crystal	symmetry	case	functional	atomic volume [Å³ per atom]	experiment
Ba2ZrTiO6	P4/mmm	+1% uniaxial strain along [001]	DFT-r2SCAN	13.9	-
LiAg3H4F8	R-3m	at 1.5 gigapascals	DFT-PBEsol	12.0	-
AuScZn2	Fm-3m	-	revTPSS	15.5	-
Nb	Fm-3m	-	GFN1-xTB (tight binding)	19.2	Nb (Im-3m): volume 18.07 Å³/atom (diffraction)
NbSb2	C2/m	-	DFT-PBE	23.0	volume 22.35 Å³/atom (diffraction)
MgAgAs-type LuAuSn	-	-	DFT-r2SCAN	24.0	volume 23.58 Å³/atom (diffraction)
γ-AlH3	-	-	PET-OMat-S+D3(BJ) (machine-learned potential)	9.3	volume 9.52 Å³/atom (293 K, diffraction)
orthorhombic CsPbCl3	Pnma	-	PET-MAD-S 1.6 (machine-learned potential)	33.8	CsPbCl3 (Pm-3m): volume 35.22 Å³/atom (diffraction)
Ca3MnReSe7	I4mm	-	PET-OMat-S (machine-learned potential)	25.7	-
W4BO	I-4m2	-	PET-MAD-S 1.6 (machine-learned potential)	12.5	-
rock-salt ScS	-	ε_biax = -1% in the (001) plane	MACE-MPA-0 (machine-learned potential)	17.3	unstrained ScS (Fm-3m): volume 17.23 Å³/atom (diffraction)
Pt3LiPd	Cm	-	PET-OMat-S (machine-learned potential)	14.9	-
HfTiNb2Si4	Pm	ε_biax = -0.75% in the (100) plane	DFT-r2SCAN	15.4	-
ferroelectric LiNbO3	R3c	-	DFT-PBE	10.9	volume 10.55 Å³/atom (diffraction)
BiPF10	P-1	-	PBE+D3(BJ)	14.9	-
HgTe	F-43m	-	Stillinger-Weber (force field)	33.7	volume 33.85 Å³/atom (diffraction)
Mo7W	Im-3m	-3% strain applied along the [001] axis	MACE-MPA-0 (machine-learned potential)	15.5	-
tetragonal perovskite PbTiO3	-	-	SCAN	12.6	volume 12.67 Å³/atom (158 K, diffraction)
B20 NiSi	-	-	PET-OMat-S (machine-learned potential)	11.4	NiSi (Pnma): volume 12.10 Å³/atom (diffraction)
ZrSiGe	F222	-	DFT-r2SCAN	17.3	-
Li2O	Fm-3m	at 1.5 gigapascals	SevenNet-0 (machine-learned potential)	8.3	Li2O (Fm-3m) at ambient pressure: volume 8.26 Å³/atom (diffraction)
ZrNiSi2	P4/mmm	-	PET-OMat-S (machine-learned potential)	14.6	-
HfSnSe4	C2/m	ε_biax = +2.4% in the (100) plane	PBE+D3(BJ)	25.9	-
Li5PS4Cl2	Amm2	ε_biax = +0.5% in the (001) plane	DFT-r2SCAN	18.5	-
FeCo3S8	R-3	-	MACE-MPA-0 (machine-learned potential)	13.4	-
SnO	Pmn21	ε_biax = -2% in the (010) plane	r2SCAN+rVV10	18.4	unstrained SnO (P4/nmm): volume 17.48 Å³/atom (diffraction)
VGe2Sb	R3m	-	DFT-r2SCAN	20.0	-
BiTiO3	Pm-3m	at 6 gigapascals	DFT-PBE	12.1	-
Mg2Zn2TeSe3	Fmm2	+0.75% biaxial strain in the (001) plane	DFT-PBE	27.0	-
CuPt-ordered InGaAs2	R3m	-	MACE-MPA-0 (machine-learned potential)	26.8	-
Y3BiO4Se2	Amm2	ε_biax = -1% in the (010) plane	r2SCAN+rVV10	17.3	-
Y2TaNbO8	C222	+1.2% strain applied along the [001] axis	DFT-PBE	15.0	-